Calculated properties

Crystal; Space group; System; Theory; Remark; Result; experimental value
Cr4GaAl; P4/mmm; -; r²SCAN; -; "on-site magnetic moment m_Ga -0.10 μ_B; on-site magnetic moment m_Al 0.07 μ_B"; -
CaFe(NO)(CN)5·4H2O; P-1, No. 2; -; r2SCAN+rVV10; -; cell volume per atom 11.5 Å³/atom; volume = 12.40 Å³/atom (diffraction)
Mn2ScGeC; Cmcm, No. 63; -; r²SCAN; -; "elastic stiffness constant C44 77.1 GPa; elastic stiffness constant C55 86.3 GPa; elastic stiffness constant C66 51.9 GPa"; -
Mg2BaCsF7; P4/mmm, No. 123; -; r²SCAN; -; "density of states effective mass for electrons 0.55 mₑ; effective DOS Nc (T = 300 K) 1e+19 cm⁻³; spacing of the two lowest CBs 0.18 eV; hole mass 7.0 mₑ; valence-band density-of-states effective mass 17 mₑ; effective density of states for holes at room temperature 1.7e+21 cm⁻³"; -
C14H14O2S; Pc; -; r2SCAN+rVV10 shifted to the HSE06 gap; -; "direct absorption onset at α = 1 μm⁻¹ 4.84 eV; theoretical absorption threshold measured from the band-gap energy 0.05 eV; direct absorption onset at α = 10 μm⁻¹ 4.89 eV; 589 nm absorption coefficient due to k-conserving transitions 0.00 per μm; maximum theoretical PV efficiency for a 0.5-micrometer-thick absorber (direct absorption only) 0.0 %"; -
NiHCl4; P-1, No. 2; -; r2SCAN+U+rVV10; -; "EFG tensor eigenvalue Vzz for Ni -4.12 ×10²¹ V/m²; asymmetry parameter η of the Ni EFG tensor 0.15; Ni quadrupolar coupling magnitude 16.1 MHz; highest ν_NQR(Ni) 8.10 MHz; EFG tensor eigenvalue Vzz for H 2.30 ×10²¹ V/m²; asymmetry parameter η of the H EFG tensor 0.04"; -
ZnAgCaCl5; C2/c, No. 15; -; r2SCAN+rVV10 shifted to the HSE06 gap; -; "refractive index extrapolated to infinite wavelength 1.74; high-frequency relative permittivity 3.03; real refractive index (589 nm) 1.77; static electronic birefringence 0.048; birefringence (λ = 589 nm) 0.051; reciprocal dispersive power 42"; -
CsPuIrO6; C2/m; -; r2SCAN+U; -; "mean atoms-in-molecules (AIM) charge on Cs 0.92 e; mean atoms-in-molecules (AIM) charge on Pu 2.63 e; mean atoms-in-molecules (AIM) charge on Ir 2.28 e; mean atoms-in-molecules (AIM) charge on O -0.97 e"; -
La5Se7; C2/m, No. 12; -; r2SCAN+rVV10; -; formation energy from the elements -2.31 eV/atom; -
CsCo2SbBr8; R-3; -; r2SCAN+U+rVV10; -; size of the spin moment per cobalt atom with spin-orbit interaction included 2.56 μ_B; -
InBa4SbO8; Cmmm, No. 65; Sb-121 Mossbauer data; r²SCAN; -; "Sb IS vs. InSb 7.85 mm/s; Sb quadrupole coupling constant 1.13 mm/s; EFG tensor eigenvalue Vzz for Sb -2.59 ×10²¹ V/m²; asymmetry parameter η of the Sb EFG tensor 0.17"; -
InMoZr6; R-3, No. 148; -; r²SCAN; -; formation energy from the elements -0.07 eV/atom; -
Co2AcO6; C2/m, No. 12; -; r2SCAN+U; -; net spin moment 0.00 μB per atom; -
L21 InCu2La; -; -; r²SCAN; -; "elastic stiffness constant C11 131 GPa; elastic stiffness constant C12 52.9 GPa; elastic stiffness constant C44 17.0 GPa"; -
Ni2YGeSi; I4mm, No. 107; -; r²SCAN; -; "ωp 4.92 eV; square root of the mean-square Fermi velocity 4.77 ×10⁵ m/s; ρ·λ 10.8 ×10⁻¹⁶ Ω m²; smallest principal plasma frequency 4.46 eV; largest principal plasma frequency 5.73 eV; resistivity–mean free path product along the best axis 8.88 ×10⁻¹⁶ Ω m²"; -
Ni5Mg2GeB2; P4/mbm, No. 127; -; r²SCAN; -; "reflectivity for light of wavelength 450 nm 49 %; reflectivity for light of wavelength 550 nm 52 %; reflectivity for light of wavelength 633 nm 54 %; reflectivity for light of wavelength 650 nm 54 %"; -
Ga3CoTi2; P6_3/mmc, No. 194; -; r²SCAN; -; interband ε2 averaged over 800–2500 nm 37; -
Al8Ti; I4/mmm, No. 139; -; r²SCAN; -; "Ti–Al nearest-neighbor distance 2.79 Å; Al–Al nearest-neighbor distance 2.80 Å"; -
K2OsN3O5Cl3; P2_1/m, No. 11; -; r2SCAN shifted to the HSE06 gap; -; "refractive index extrapolated to infinite wavelength 1.87; high-frequency relative permittivity 3.50; real refractive index (589 nm) 1.94; static electronic birefringence 0.373; birefringence (λ = 589 nm) 0.432; reciprocal dispersive power 16"; -
ZnRu2Zr3; P4/mmm, No. 123; -; r²SCAN; metallic, and in good metals electrons carry most of the heat; "ratio of bulk to shear moduli (K/G) 2.13; longitudinal acoustic velocity 5.53 km/s; vt 2.97 km/s; average speed of sound 3.32 km/s; TD 379 K; theoretical minimum κL 0.94 W m⁻¹ K⁻¹"; -
GdGa2; P6/mmm; -; r²SCAN; -; Fermi-level density of states 0.36 per eV per atom; -
AmCoCsSe3; Cmcm, No. 63; -; r2SCAN+rVV10; -; "avg. Bader vol. (Cs) 37.6 Å3; avg. Bader vol. (Co) 14.2 Å3; avg. Bader vol. (Am) 20.3 Å3; avg. Bader vol. (Se) 35.6 Å3"; -
AgYSrS3; P2_1/m, No. 11; -; r²SCAN; -; "elastic stiffness constant C11 72.3 GPa; elastic stiffness constant C12 31.3 GPa; elastic stiffness constant C13 39.9 GPa; elastic stiffness constant C22 121 GPa; elastic stiffness constant C23 34.7 GPa; elastic stiffness constant C33 102 GPa"; -
AgCa3; Cmcm, No. 63; -; r²SCAN; -; "avg. Bader vol. (Ca) 23.7 Å3; avg. Bader vol. (Ag) 66.2 Å3"; -